formula  symmetry  system  theory  remark  result  experimental value
In2Te  No. 164  I replacing Te (I_Te), 1 in 9  DFT (r2SCAN)  -  unit-cell edge length a 4.463 angstrom; unit cell dimension c 5.539 angstrom; average bond length at the dopant site (6 nearest neighbors) 3.253 angstrom; volumetric strain based on volume per atom 2.575 %  -
Ta2W3TiC6  P4mm  Si substituting for C (next to 4 Ta and 2 W), 1 in 24  DFT (r2SCAN)  -  unit-cell edge length a 3.124 angstrom; unit cell dimension c 13.31 angstrom; average bond length at the dopant site (6 nearest neighbors) 2.403 angstrom; volumetric strain based on volume per atom 2.400 %  -
ZnInAsSe  R3m  Ga substituting for Zn, 1 in 7  DFT (r2SCAN)  -  unit-cell edge length a 4.219 angstrom; unit cell dimension c 20.37 angstrom; average bond length at the dopant site (4 nearest neighbors) 2.619 angstrom; volumetric strain based on volume per atom 1.308 %  -
delta-WN  P-6m2  B substituting for N, 1 in 18  DFT (r2SCAN)  -  unit-cell edge length a 2.865 angstrom; unit cell dimension c 2.878 angstrom; average bond length at the dopant site (6 nearest neighbors) 2.197 angstrom; volumetric strain based on volume per atom 0.442 %  -
BaRuPtO6  No. 149  -  DFT (r2SCAN)  -  unit-cell edge length a 5.267 angstrom; unit cell dimension c 5.651 angstrom  -
Mg14GaSn  P-6m2  -  DFT (r2SCAN)  -  unit-cell edge length a 6.328 angstrom; unit cell dimension c 10.14 angstrom  -
Pd5NiGeSi2  No. 38  -  DFT (r2SCAN)  -  unit-cell edge length a 3.525 angstrom; lattice constant b 11.28 angstrom; unit cell dimension c 6.323 angstrom; volumetric mass density 9.506 g/cc; ⟨dNN⟩ 2.406 angstrom; minimum atomic pair distance r_min 2.311 angstrom  -
Cd3Hg3S5Te  P3m1  -  DFT (r2SCAN)  -  unit-cell edge length a 4.251 angstrom; unit cell dimension c 20.85 angstrom  -
4H-Ge  -  vanadium substitutional (site 2 of 2), 1 in 32  DFT (r2SCAN)  -  unit-cell edge length a 4.006 angstrom; unit cell dimension c 13.22 angstrom; average bond length at the dopant site (4 nearest neighbors) 2.474 angstrom; volumetric strain based on volume per atom 0.783 %  -
1T-SnSe2  -  -  r2SCAN+rVV10  -  unit-cell edge length a 3.826 angstrom; unit cell dimension c 6.233 angstrom; volumetric mass density 5.816 g/cc; ⟨dNN⟩ 2.713 angstrom; average distance between Sn and its 6 nearest neighbours 2.713 angstrom  a = 3.811, c = 6.141 Å (diffraction), density = 6.01 g/cm³ (trigonal)
Ta3Nb5P8  No. 1  -  DFT (r2SCAN)  -  unit-cell edge length a 4.714 angstrom; lattice constant b 6.185 angstrom; unit cell dimension c 9.427 angstrom  -
Cd3HgS2Te2  Amm2  Ag substituting for Cd (site 1 of 2), 1 in 12  DFT (r2SCAN)  -  unit-cell edge length a 4.391 angstrom; lattice constant b 8.676 angstrom; unit cell dimension c 12.57 angstrom; average bond length at the dopant site (4 nearest neighbors) 2.657 angstrom; volumetric strain based on volume per atom -0.778 %  -
LiAs  No. 14  -  DFT (PBEsol)  -  unit-cell edge length a 5.752 angstrom; lattice constant b 5.245 angstrom; unit cell dimension c 10.58 angstrom  a = 5.79, b = 5.24, c = 10.7 Å (on the paper's own axes)
Ba3Ti2MoO9  No. 164  -  DFT (r2SCAN)  -  unit-cell edge length a 5.670 angstrom; unit cell dimension c 6.949 angstrom  -
CuInTe2  No. 122  -  DFT (r2SCAN)  doubtful: the k-mesh, or the interpolation on it, may be too coarse  unit-cell edge length a 6.266 angstrom; unit cell dimension c 12.38 angstrom  a = 6.179, c = 12.36 Å (tetragonal)
Pb6STe5  No. 164  -  DFT (r2SCAN)  -  unit-cell edge length a 4.554 angstrom; unit cell dimension c 22.30 angstrom  -
CaLa2Ag6  No. 191  -  DFT (r2SCAN)  -  unit-cell edge length a 8.284 angstrom; unit cell dimension c 3.683 angstrom  -
LaTaN2O  No. 26  -  DFT (r2SCAN)  -  unit-cell edge length a 8.152 angstrom; lattice constant b 5.702 angstrom; unit cell dimension c 5.735 angstrom  -
Ni5GaSe2  -  ultrathin sheet  DFT (r2SCAN)  -  unit-cell edge length a 3.557 angstrom; thickness between the outermost atoms 6.483 angstrom  -
ZnCdTe2  No. 156  P replacing Te (P_Te) (site 5 of 6), 1 in 18  DFT (r2SCAN)  -  unit-cell edge length a 4.418 angstrom; unit cell dimension c 22.14 angstrom; average bond length at the dopant site (4 nearest neighbors) 2.494 angstrom; volumetric strain based on volume per atom -2.131 %  -
MnSe  No. 186  -  hybrid DFT (HSE06)  not the ground state  unit-cell edge length a 4.233 angstrom; unit cell dimension c 6.822 angstrom; volumetric mass density 4.200 g/cc; ⟨dNN⟩ 2.579 angstrom; minimum atomic pair distance r_min 2.579 angstrom  a = 4.12, c = 6.72 Å (diffraction); MnSe (Fm-3m): density = 5.55 g/cm³ (288 K)
Ge6C  No. 12  P replacing Ge (P_Ge) (site 5 of 6), 1 in 24  DFT (r2SCAN)  -  unit-cell edge length a 16.40 angstrom; lattice constant b 3.838 angstrom; unit cell dimension c 9.274 angstrom; average bond length at the dopant site (4 nearest neighbors) 2.380 angstrom; volumetric strain based on volume per atom -0.363 %  -
InAl5AsSb5  P3m1  Pb substituting for Al (site 1 of 5), 1 in 20  DFT (r2SCAN)  -  unit-cell edge length a 4.386 angstrom; unit cell dimension c 21.41 angstrom; average bond length at the dopant site (4 nearest neighbors) 2.920 angstrom; volumetric strain based on volume per atom 1.582 %  -
Nb2Pt3  C2/m  -  DFT (r2SCAN)  -  unit-cell edge length a 4.891 angstrom; lattice constant b 14.29 angstrom; unit cell dimension c 2.801 angstrom  -